Computed values

| crystal | space group | system | functional | remark | result | lab value |
|---|---|---|---|---|---|---|
| CdI2-type silicon(IV) sulfide | P-3m1, no. 164 | +1.5% isotropic strain within the (0001) plane | rVV10 | - | volume 19.1 Å3/atom | unstrained SiS2 (I-42d): volume 21.34 Å³/atom (diffraction) |
| HfMoZn4 | F-43m | - | SevenNet-0 (machine-learned potential) | - | G_VRH 40.27 GPa; modulus of elasticity (Hill average) 110.2 GPa; elastic constant C11 186.7 GPa; elastic constant C12 114.5 GPa; elastic constant C44 43.33 GPa; ν (Hill average) 0.367 | - |
| LaAuZn2Al | Imm2 | - | PBEsol | without LO-TO splitting | highest optical phonon frequency at Γ 259 cm^-1 | - |
| AgGe2SiP4 | Fmm2, no. 42 | - | SevenNet-0 (machine-learned potential) | doubtful: it relaxed to a cell whose proportions differ from the given one's by over 8%; without LO-TO splitting | highest optical phonon frequency at Γ 388 cm^-1 | - |
| Co2Cd2Ge | P-3m1, no. 164 | - | RPA@r²SCAN | - | E_f 0.11 eV atom⁻¹ | - |
| SrCd2SnSi | I4mm, no. 107 | - | r2SCAN | doubtful | DOS within ~0.2 eV of E_F 0.251 states/eV per atom | - |
| BaAu2Sb2 | P21/m, no. 11 | - | LDA (VWN) | - | DOS within ~0.2 eV of E_F 0.350 states/eV per atom | - |
| In2Ga2PSb3 | P3m1, no. 156 | - | r2SCAN | - | minimum optical phonon frequency ω_min at the Γ point (imaginary modes negative) 29.47 cm^-1 | - |